First-principles data

Measurements on HfSi (Pnma) find a volume of 16.97 Å³/atom (diffraction). When FeB-type hafnium monosilicide is calculated with DFT-r2SCAN, the mean atomic volume is 16.9 A^3/atom.
We ran DFT-PBE on Al1 N2 Sc1 (P4/mmm) (-0.8% biaxial strain in the (110) plane) and found that its mean atomic volume is 10.1 A^3/atom.
We ran EAM (force field) on AuCuAl4 (I422) (+2% uniaxial strain along [001]) and found that its mean atomic volume is 17.3 A^3/atom.
When O6 Si2 Sn1 (C222) (at 4 GPa) is calculated with PET-OMAD-S+D3(BJ) (machine-learned potential), the mean atomic volume is 15.1 A^3/atom.
When Ge1 Ta1 (F-43m) is calculated with DFT (LDA), the mean atomic volume is 23.4 A^3/atom.
We ran PET-MAD-S 1.6 (machine-learned potential) on C1 Ge1 Si2 (Cm) and found that its mean atomic volume is 14.8 A^3/atom.
When ZnGeN2 (Pna21) is measured, the volume is 11.40 Å³/atom (diffraction). We ran r²SCAN+rVV10 on ZnGeN2 (P-6m2) and found that its mean atomic volume is 12.7 A^3/atom.
When Ni2 Ru1 Si6 (P-3m1) (+0.8% biaxial strain in the (0001) plane) is calculated with PET-OMat-S (machine-learned potential), the mean atomic volume is 14.1 A^3/atom.